Computed values

WSe2 (space group P3m1) | DFT (PBE) | ΔH_f -0.42 eV atom⁻¹; vs experimental value: WSe2 (P63/mmc): formation enthalpy -185.3 kJ/mol (298 K)
elpasolite-type (NH4)2NaAlF6 | DFT (r2SCAN) | ΔH_f -1.84 eV atom⁻¹
GdBe2Si2 (space group I4/mmm) | DFT (r2SCAN) | mass per unit volume 5.16 g/cm3 | energy of cohesion 4.53 eV atom⁻¹ | density of states at the Fermi energy 0.29 per eV per atom
Fe2MoO6 (space group I4122) | DFT (PBE) | mass per unit volume 1.43 g/cm3 | E_compound − E_competing phases 72 meV/atom | energy of cohesion 5.38 eV atom⁻¹
BiO2 (space group C2/c) | G₀W₀@HSE06 | min. E_g^dir (G0W0, HSE06 start) 2.97 eV | minimum direct gap minus fundamental gap (G0W0 on HSE06) 0.12 eV; vs experimental value: optical gap 2.0 eV (monoclinic, powder, UV-Vis diffuse reflectance)
Na3CuGe4 (space group Pmmn) | DFT (PBE) | computed minimum direct band gap 0.44 eV
ScMn6AlGe5 (space group P-6m2) | DFT (r2SCAN) | magnetic moment per atom 0.00 μ_B/atom
AgBr (space group P63/mmc) | DFT (r2SCAN) | computed E_g 1.23 eV; vs experimental value: AgBr (Fm-3m): band gap 2.5 eV (powder, UV-vis diffuse reflectance)
Ac2MgSiO6 (space group Fm-3m) | hybrid DFT (HSE06) | magnetic moment per atom 0.00 μ_B/atom
spinel NiFe2O4 | r2SCAN+U | magnetic moment per atom 0.43 μ_B/atom; vs experimental value: saturation moment per atom 0.329 μB (spinel, low temperature)
Lu2Pt2Sn (space group P42/mnm), non-spin-polarized | DFT (r2SCAN) | mean atomic volume 20.8 Å3/atom
Zr2RuIn8 (space group P4/mmm) | DFT (r2SCAN) | shear elastic modulus 30.6 GPa | Young's modulus of elasticity 82 GPa
RbCrCl3 (space group C2/m) | DFT (r2SCAN) | maximum magnetic moment on an individual atom 3.39 μB | μ_0M_s 0.00 T | ferromagnetic stabilization energy relative to the lowest competing magnetic order -43 meV per magnetic atom
θ-TaN (space group P-6m2) | DFT (PBE) | B_0 339 GPa; vs experimental value: bulk modulus 351 GPa (powder, in situ high-pressure X-ray diffraction)
LuAcO3 (space group R-3c) | hybrid DFT (HSE06) | ΔH_f -3.53 eV atom⁻¹
TlSrFe4O7 (space group R3m) | DFT (r2SCAN) | ΔH_f -1.73 eV atom⁻¹
SiBS4 (space group P1) | hybrid DFT (HSE06) | computed minimum direct band gap 3.59 eV
ordered WTe1.5Se0.5 (space group Pmn21) | r2SCAN+rVV10 | magnetic moment per atom 0.00 μ_B/atom
MgBe2H6 (space group P1) | DFT (r2SCAN) | mass per unit volume 1.02 g/cm3 | energy of cohesion 2.72 eV atom⁻¹
LiFeO2 (space group Fd-3m) | r2SCAN+U | maximum magnetic moment on an individual atom 4.01 μB | μ_0M_s 1.59 T | ferromagnetic stabilization energy relative to the lowest competing magnetic order 2 meV per magnetic atom; vs experimental value: LiFeO2 (tetragonal, I41/amd): ordered moment 4.5 μB (for Fe, 77 K)
K2OsSnH6 (space group Fm-3m) | hybrid DFT (HSE06) | computed minimum direct band gap 1.81 eV
Pb2YSbO6 (space group Fm-3m) | DD-r2SCANH with spin-orbit coupling | lowest direct band-to-band transition energy minus band gap in DD-r2SCANH 0.00 eV
Ra2RuBr6 (space group Fm-3m) | r2SCAN+rVV10 | ΔH_f -1.75 eV atom⁻¹
Cs2AgCuO2 (space group P21/c) | DFT (r2SCAN) | magnetic moment per atom 0.00 μ_B/atom